First-principles data

face-centered cubic iridium by DFT (PBEsol) → B0 388 GPa; vs experiment: bulk modulus 360 GPa (fcc, 300 K, synchrotron powder XRD in diamond-anvil cell)
ScInO3 (R-3c) by SevenNet-l3i5 (machine-learned potential) → lowest ω_opt(Γ) (< 0 if imaginary) -160.5 1/cm
MgCr₄S₈ (R3m), +3% uniaxial strain parallel to [11-20] by DFT (LDA) → magnetic moment per atom 0.77 μ_B/atom
CuAu-ordered silver indium selenide (P-4m2), +3% isotropic strain within the (110) plane by MACE-MPA-0+D3(BJ) (machine-learned potential) → strain energy 2.768 meV per atom, mean in-plane stress (negative in compression) 0.589 GPa
ordered Na₀.₅Li₀.₅Au (P4/mmm), 2 GPa by DFT (PBEsol) (remark: doubtful) → length of lattice vector a 2.864 angstrom, lattice parameter c 7.873 angstrom, mean NN distance 2.698 angstrom
Ga₂Al₂AsP₃ (Fmm2) by DFT (PBEsol) → E_f -0.45 eV per atom
Zn₄Hg₂SeSTe₄ (C2) by DFT (LDA) (remark: doubtful: the gap is so narrow that the bands may be crossed or inverted) → computed direct gap Eg,dir 0.075 eV
Al₃P₂As (P3m1), +0.75% uniaxial strain parallel to [0001] by SevenNet-0 (machine-learned potential) → strain energy 0.446 meV per atom, uniaxial stress (tension positive) 0.877 GPa